crystal	symmetry	theory	mean atomic volume [Å³ per atom]	experiment
WMo2NbC4	Imm2	PBEsol	10.5	-
CoPtSe4	P1	rVV10	20.2	-
Pd₃In	Pm-3m, #221	LDA	15.2	-
stannite-type Cu₂ZnSnS₄	-	r2SCAN	19.8	Cu2ZnSnS4 (I-4): volume = 20.02 Å³/atom (293 K, diffraction)
Pb₂Sn₂Se₃Te	Amm2, #38	r2SCAN+rVV10	28.6	-
MoRh₂Co	Amm2, #38	PBEsol	13.0	-
Zr₄Cu₄AlGa₃	P-43m, #215	MACE-MPA-0 (machine-learned potential)	18.2	-
MgCd₃Se₄	P-43m, #215	r2SCAN	28.2	-
Ba₆NiAu	P-31c, #163	PBEsol	46.9	-
HfMoZr₄N₆	Pm, #6	PBEsol	11.4	-
WMoCr	P3m1, #156	PBEsol	14.1	-
Hf₃VS₂Se₆	Cm, #8	r2SCAN+D3(BJ)	23.4	-
LaInOSe₂	P4/nmm, #129	PBEsol	22.4	-
Co₂Pt₃Cu₇	Cmmm, #65	MACE-MPA-0 (machine-learned potential)	12.9	-
SrAs₂Se₄	P1, #1	MACE-MPA-0 (machine-learned potential)	29.9	-
Sr3Co2RhIr3Ge6	F222	MACE-MPA-0 (machine-learned potential)	19.2	-
BaCa₃O₄	Pm-3m, #221	rigid-ion Morse (force field)	15.5	-
TiNbAu8	P4/m	PBEsol	16.7	-
Au₂ZnAl₂	Pmmn, #59	r2SCAN+D3(BJ)	16.9	-
IrI₃	C2/m, #12	r2SCAN+rVV10	32.8	-
MoBiF₆	R-3, #148	r2SCAN	16.2	-
Rh₂Pd₁₃	P-1, #2	r2SCAN	14.9	-
Mg₂PdAu₆	C2/m, #12	PBEsol	16.6	-
PtInGa	F-43m, #216	N12	19.6	-
Nb8Ta3AlMo4	Pm-3m	PET-OMat-S (machine-learned potential)	17.5	-
BaCaCuN	Cmcm, #63	CAM-B3LYP	24.2	-
LuSc₃In₂F₁₄	Imm2, #44	PBEsol	14.7	-
Ti3MoCo2	P4/mmm	HSE06	13.8	-
BaCuS₂	P4/mmm, #123	SevenNet-0 (machine-learned potential)	24.7	-
TiNbMnRu	F-43m, #216	r2SCAN+rVV10	14.3	-
MnVB₆	Cm, #8	r2SCAN	7.5	-
LaNiCuAl₂	P4/nmm, #129	PBEsol	17.7	-